Within HSE06, triclinic C₁₀H₂₀N₂O₃ [P1, No. 1] is found to have a calculated smallest valence-to-conduction band separation at the same k-point of 6.56 eV and a calculated band gap in the presence of spin-orbit coupling of 6.53 eV. monoclinic Na₅NpO₆ [C2/m, No. 12] was studied in HSE06, where its calculated smallest valence-to-conduction band separation at the same k-point equals 3.26 eV, its calculated band gap in the presence of spin-orbit coupling equals 2.95 eV and its calculated minimum vertical band gap in the presence of SOC equals 2.95 eV. tetragonal FeV₂O₄ [I4₁/a, No. 88] was studied in GW (G0W0@HSE06), where its calculated smallest valence-to-conduction band separation at the same k-point equals 2.27 eV, its calculated band gap in the presence of spin-orbit coupling equals 2.21 eV, its absolute energy difference between the majority- and minority-spin VBMs equals 2.06 eV, its separation of the spin-resolved conduction band edges Ec↑ and Ec↓ equals 0.25 eV, its spectral weight of the quasiparticle peak at the VBM equals 0.72 and its quasiparticle renormalization factor Z at the CBM equals 0.73. triclinic C₆H₂₀N₄Si [P1̄, No. 2] was studied in HSE06, where its calculated smallest valence-to-conduction band separation at the same k-point equals 5.27 eV and its calculated band gap in the presence of spin-orbit coupling equals 5.13 eV. monoclinic Ba₂PbB₂S₆ [C2/m, No. 12] was studied in r2SCAN+rVV10, where its calculated smallest valence-to-conduction band separation at the same k-point equals 2.24 eV and its calculated band gap in the presence of spin-orbit coupling equals 1.41 eV. Within r2SCAN+U+rVV10, triclinic CsMgFe₂I₈ [P1, No. 1] is found to have a calculated smallest valence-to-conduction band separation at the same k-point of 0.99 eV and a calculated band gap in the presence of spin-orbit coupling of 0.76 eV. triclinic C₁₂H₁₄I₆N₂ [P1̄, No. 2] was studied in HSE06, where its calculated smallest valence-to-conduction band separation at the same k-point equals 2.03 eV, its calculated band gap in the presence of spin-orbit coupling equals 1.69 eV and its calculated minimum vertical band gap in the presence of SOC equals 1.78 eV. tetragonal CaAlGeF [P4/nmm, No. 129] was studied in HSE06, where its calculated smallest valence-to-conduction band separation at the same k-point equals 0.31 eV, its calculated band gap in the presence of spin-orbit coupling equals 0.24 eV and its calculated minimum vertical band gap in the presence of SOC equals 0.24 eV. cubic Fr₂KMoCl₆ [Fm3̄m, No. 225] was studied in r2SCAN+U+rVV10, where its calculated smallest valence-to-conduction band separation at the same k-point equals 3.81 eV and its calculated band gap in the presence of spin-orbit coupling equals 3.81 eV. Within GW (G0W0@r2SCAN), SrBiSbO6 [P-31c] is found to have a calculated smallest valence-to-conduction band separation at the same k-point of 4.07 eV, a spectral weight of the quasiparticle peak at the VBM of 0.74, a quasiparticle renormalization factor Z at the CBM of 0.80, a calculated band gap in the presence of spin-orbit coupling of 3.95 eV and a calculated minimum vertical band gap in the presence of SOC of 4.09 eV. Within HSE06, KRhF6 [R-3] is found to have a calculated smallest valence-to-conduction band separation at the same k-point of 2.09 eV. triclinic Y₆AgSi₂S₁₄ [P1, No. 1] was studied in r²SCAN, where its calculated smallest valence-to-conduction band separation at the same k-point equals 0.31 eV. cubic Ga₄AsP₃ [P4̄3m, No. 215] was studied in GW (G0W0@r2SCAN), where its calculated smallest valence-to-conduction band separation at the same k-point equals 2.09 eV, its spectral weight of the quasiparticle peak at the VBM equals 0.78, its quasiparticle renormalization factor Z at the CBM equals 0.80, its calculated band gap in the presence of spin-orbit coupling equals 2.04 eV and its calculated minimum vertical band gap in the presence of SOC equals 2.04 eV. Measurements on GaP0.75As0.25 (alloy, F-43m) find a band gap of 2.12 eV (300 K, indirect, single-crystal epitaxial film, optical measurement). Within HSE06, monoclinic YbO(OH) [P2₁/m, No. 11] is found to have a calculated smallest valence-to-conduction band separation at the same k-point of 4.64 eV. Within GW (G0W0@r2SCAN), Ruddlesden-Popper Sr2SnO4 [I4/mmm] is found to have a calculated smallest valence-to-conduction band separation at the same k-point of 5.55 eV, a spectral weight of the quasiparticle peak at the VBM of 0.77, a quasiparticle renormalization factor Z at the CBM of 0.84, a calculated band gap in the presence of spin-orbit coupling of 5.16 eV and a calculated minimum vertical band gap in the presence of SOC of 5.54 eV. Measurements on Sr2SnO4 (Cmce) find an optical gap of 4.6 eV (roughly, at an unstated temperature, by optical absorption). Within HSE06, monoclinic Li₃PmSm₂Te₆ [C2/m, No. 12] (remark: 4f levels left out) is found to have a calculated smallest valence-to-conduction band separation at the same k-point of 2.07 eV, a calculated band gap in the presence of spin-orbit coupling of 1.11 eV and a calculated minimum vertical band gap in the presence of SOC of 1.99 eV. monoclinic MgSnF₄ [C2, No. 5] was studied in HSE06, where its calculated smallest valence-to-conduction band separation at the same k-point equals 4.49 eV, its calculated band gap in the presence of spin-orbit coupling equals 4.42 eV and its calculated minimum vertical band gap in the presence of SOC equals 4.46 eV. Within HSE06, monoclinic Ca₂Ge₃O₈ [C2/m, No. 12] is found to have a calculated smallest valence-to-conduction band separation at the same k-point of 5.38 eV and a calculated band gap in the presence of spin-orbit coupling of 5.06 eV. Within r2SCAN+U, triclinic KNp₃O₉ [P1, No. 1] is found to have a calculated smallest valence-to-conduction band separation at the same k-point of 1.40 eV and a calculated band gap in the presence of spin-orbit coupling of 0.91 eV. Within r²SCAN, α-Na₃PO₄ is found to have a calculated smallest valence-to-conduction band separation at the same k-point of 5.08 eV. Within HSE06, orthorhombic BeInF₃ [Pnma, No. 62] is found to have a calculated smallest valence-to-conduction band separation at the same k-point of 3.13 eV and a calculated band gap in the presence of spin-orbit coupling of 3.03 eV. triclinic Ca₅Y₇Al₁₆Cr₂Si₂O₄₈ [P1, No. 1] was studied in HSE06, where its calculated smallest valence-to-conduction band separation at the same k-point equals 1.66 eV. Cs2AgNpO6 [I4/mmm] was studied in r²SCAN (remark: Its Ag is formally divalent, but has no moment here. Opposed spins weren't tried, and may lie lower and have a far wider gap, so this state and its values may be false), where its calculated smallest valence-to-conduction band separation at the same k-point equals 0.85 eV and its calculated band gap in the presence of spin-orbit coupling equals 0.81 eV. trigonal BaNpNbO₆ [P3̄1c, No. 163] was studied in HSE06, where its calculated smallest valence-to-conduction band separation at the same k-point equals 2.98 eV. monoclinic C₃H₈S₂ [P2₁/c, No. 14] was studied in HSE06, where its calculated smallest valence-to-conduction band separation at the same k-point equals 5.24 eV and its calculated band gap in the presence of spin-orbit coupling equals 5.19 eV. Within HSE06, monoclinic C₁₀H₂₂O₂ [P2₁/c, No. 14] is found to have a calculated smallest valence-to-conduction band separation at the same k-point of 7.59 eV and a calculated band gap in the presence of spin-orbit coupling of 7.51 eV. Within HSE06, protoenstatite (MgSiO₃) is found to have a calculated smallest valence-to-conduction band separation at the same k-point of 6.63 eV and a calculated band gap in the presence of spin-orbit coupling of 6.63 eV. When MgSiO3 (enstatite, Pbca) is measured, the band gap is 8.8 eV (300 K, normal-incidence specular reflectance). Within r2SCAN+rVV10, monoclinic Cs₂CeAg₂Se₄ [C2/m, No. 12] is found to have a calculated smallest valence-to-conduction band separation at the same k-point of 0.46 eV. Within HSE06, triclinic CaAs₂P [P1̄, No. 2] is found to have a calculated smallest valence-to-conduction band separation at the same k-point of 0.26 eV, a calculated band gap in the presence of spin-orbit coupling of 0.26 eV and a calculated minimum vertical band gap in the presence of SOC of 0.26 eV. Within HSE06, trigonal Mg₂In₂Se₅ [P3̄m1, No. 164] is found to have a calculated smallest valence-to-conduction band separation at the same k-point of 1.45 eV, a calculated band gap in the presence of spin-orbit coupling of 1.31 eV and a calculated minimum vertical band gap in the presence of SOC of 1.31 eV. orthorhombic KNaC₂ [Pnma, No. 62] was studied in HSE06, where its calculated smallest valence-to-conduction band separation at the same k-point equals 5.55 eV and its calculated band gap in the presence of spin-orbit coupling equals 5.47 eV. Within r2SCAN+rVV10, monoclinic C₁₁H₁₅CrN₂O₁₀ [C2/c, No. 15] is found to have a calculated smallest valence-to-conduction band separation at the same k-point of 2.65 eV.